Simulation summary

## D023 hafnium trialuminide
PBE results
average volume per atom: 17.2 Å^3/atom

## ZrTa2N3 in C2/m
MACE-MPA-0 (machine-learned potential) results
average volume per atom: 11.4 Å^3/atom

## MnP-type vanadium arsenide in Pnma
MACE-MPA-0 (machine-learned potential) results
average volume per atom: 15.2 Å^3/atom

## cubic SrVO3
SevenNet-0 (machine-learned potential) results
average volume per atom: 11.9 Å^3/atom
measured: volume = 11.32 Å³/atom (diffraction)

## CuCdScO3 in P3m1
MACE-MPA-0 (machine-learned potential) results
average volume per atom: 12.6 Å^3/atom

## Zn3STe2 in C222
PBEsol results
average volume per atom: 24.7 Å^3/atom

## α-nickel(II) sulfide in P6_3/mmc
PET-OMat-S (machine-learned potential) results
average volume per atom: 13.3 Å^3/atom
measured: volume = 13.60 Å³/atom (diffraction)

## rutile titanium dioxide in P4_2/mnm, -0.5% biaxial strain in the (001) plane
LDA results
average volume per atom: 10.0 Å^3/atom
measured: unstrained TiO2 (P42/mnm): volume = 10.39 Å³/atom (diffraction)

## YSc2Ga2N5 in I4mm
vdW-DF-C09 results
average volume per atom: 11.6 Å^3/atom

## BN in Fmm2, at 2 GPa
GFN1-xTB (tight binding) results
average volume per atom: 8.4 Å^3/atom
measured: BN (F-43m) at ambient pressure: volume = 5.91 Å³/atom (diffraction)

## hexagonal indium nitride, -1.2% biaxial strain in the (11-20) plane
GFN1-xTB (tight binding) results
average volume per atom: 17.2 Å^3/atom
measured: unstrained InN (P63mc): volume = 15.39 Å³/atom (diffraction)

## ScVMo2 in P2/m, -1.5% biaxial strain in the (010) plane
revPBE results
average volume per atom: 16.4 Å^3/atom

## Fe2CoPt5Ni2 in P4mm, -0.5% biaxial strain in the (100) plane
PET-OMat-S (machine-learned potential) results
average volume per atom: 13.5 Å^3/atom

## TiTa3NbC5 in R3m, +0.75% biaxial strain in the (10-10) plane
SevenNet-l3i5 (machine-learned potential) results
average volume per atom: 11.2 Å^3/atom

## TlSrHg2 in Fm-3m
LDA results
average volume per atom: 24.6 Å^3/atom

## VCr3Si4 in R3, +2.4% biaxial strain in the (0001) plane
PBEsol results
average volume per atom: 12.4 Å^3/atom